First-principles data

formula; symmetry; lab value; functional; V/N [Å^3/atom]
Ag1 As1 Ir1 O6; P-31c; -; DFT-r2SCAN; 11.8
Ca2CoWO6; P21/c; volume = 11.67 Å³/atom (diffraction); r²SCAN+U; 11.7
ZnV2O2F8; P-1; -; r²SCAN+rVV10; 13.4
O4 Sr1 Te1; Pbcn; volume = 15.40 Å³/atom (295 K, diffraction); DFT-r2SCAN; 15.4